DFT results

GGA-PBEsol run on Au₂S (aurous sulfide) in Pn-3m finished: mean atomic volume = 24 Å³/atom; vs experiment: volume = 21.09 Å³/atom (diffraction)
PBEsol+SOC run on FeB-type titanium monosilicide (remark: doubtful: the average over energy may be far from the value at the Fermi level itself, and can even change the other way) finished: average DOS within approximately ±0.4 eV of the Fermi level = 0.400 states/eV per atom
GGA-PBEsol run on YAlO3 in Imma, -2.25% uniaxial strain along [100], other dimensions held finished: directional harmonic mean hole mass ⟨1/mh*⟩⁻¹ = 0.945 m_e, E_strain = 6.734 meV atom⁻¹, longitudinal stress in uniaxial tension (+) or compression (−) = -9.300 GPa
GGA-PBE run on Ta2O5 in Cmmm, +4.5% shear strain between [010] and [100] finished: directional harmonic mean hole mass ⟨1/mh*⟩⁻¹ = 1.923 m_e
optB88-vdW run on MgSnO3 in R3m, +2% biaxial strain in the (0001) plane finished: E_strain = 11.23 meV atom⁻¹, average in-plane normal stress (+ tensile, − compressive) = 5.939 GPa
GGA-PBE run on Co₁₆GeP₅ in P-1 finished: mean atomic volume = 11 Å³/atom
PBE+D3(BJ) run on PbSiAs₂ in R3m finished: unit cell dimension a = 3.870 Å, c-axis lattice parameter = 26.04 Å, density ρ = 5.678 g/cm3, average nearest-neighbor distance ⟨dNN⟩ = 2.460 Å
GGA-PBE run on Nb₃Si in Pm-3n, on the lattice of Mo3Si finished: bulk modulus = 293 GPa
GGA-PBEsol run on Ta2Nb2As4SbP3 in Cm, -0.5% biaxial strain in the (010) plane finished: unit cell dimension a = 9.222 Å, unit-cell edge length b = 3.360 Å, c-axis lattice parameter = 13.59 Å, density ρ = 8.451 g/cm3, average nearest-neighbor distance ⟨dNN⟩ = 2.561 Å, shortest bond length from Sb to its first coordination sphere = 2.505 Å
GGA-PBE run on Na5MnO4 in Pmn21, no spin finished: energy difference ΔE with respect to the ferromagnetically initialised state = 1669 meV per Mn atom
RPBE run on ScCuS₂ in P3m1, -0.8% uniaxial strain along [0001] finished: calculated minimum direct band gap = 1.548 eV; vs experiment: unstrained ScCuS2 (P3m1): smallest direct gap = 2.3 eV (optical absorption)
GGA-PBEsol run on fluorite-type Al₂Cu finished: lowest zone-center optical phonon frequency (negative if imaginary) = 264.8 1/cm
GGA-PBEsol run on C in Fd-3m, -2% biaxial strain in the (001) plane finished: directional harmonic mean hole mass ⟨1/mh*⟩⁻¹ = 0.331 m_e, E_strain = 17.40 meV atom⁻¹, average in-plane normal stress (+ tensile, − compressive) = -25.25 GPa; vs experiment: C (diamond, Fd-3m): hole mass = 1.1 m_e (single crystal, 1e+16 carriers per cm³, 300 K, type IIb, p-type, optical)
BLYP run on Ca2ScNbO6 in P4/mmm finished: me* = 0.43 m_e
PET-OMAD-S (machine-learned potential) run on MoRh in R-3m, -1% biaxial strain in the (0001) plane finished: lowest zone-center optical phonon frequency (negative if imaginary) = 122.9 1/cm
GGA-PBE run on SrHfNi₂Sb₂ in R3m finished: density ρ = 7.722 g/cm3, average nearest-neighbor distance ⟨dNN⟩ = 2.632 Å, unit cell dimension a = 4.375 Å, average distance from the Hf site to its first coordination shell = 2.409 Å
GGA-PBEsol run on NiAs-type chromium monoselenide in P6₃/mmc, +1.8% shear strain between [1-100] and [0001] (remark: not the ground state) finished: net spin moment = 1.9 μB/atom
LAK run on Pd₈In₃Sb in P-6m2 finished: average DOS within approximately ±0.4 eV of the Fermi level = 0.422 states/eV per atom
GGA-PBEsol run on BaSrRu₂O₆ in Imm2, at 5 GPa finished: average DOS within approximately ±0.2 eV of the Fermi level = 0.497 states/eV per atom, degree of spin polarisation around EF = -6.21 %, largest atomic spin magnetic moment = 0.873 μB
PET-OMat-S (machine-learned potential) run on L21 Ru₂FeSn finished: longitudinal sound velocity vl (polycrystalline) = 5.479 km s⁻¹, aggregate shear-wave velocity VS = 2.846 km s⁻¹, Debye temperature derived from elastic moduli = 383.6 K
r²SCAN run on KNaMn₄O₈ in Pmmn finished: largest atomic spin magnetic moment = 3.750 μB
GFN1-xTB (tight binding) run on B3 aluminium arsenide, +2% biaxial strain in the (111) plane, other dimensions held finished: E_strain = 8.108 meV atom⁻¹, average in-plane normal stress (+ tensile, − compressive) = 2.836 GPa
PBE+D3(BJ) run on ScSbSe₂Te in R3m finished: me* = 0.56 m_e
PET-MAD-S 1.6 (machine-learned potential) run on Pb4Cd4S7Se in Cm finished: E_f = -0.7 eV/atom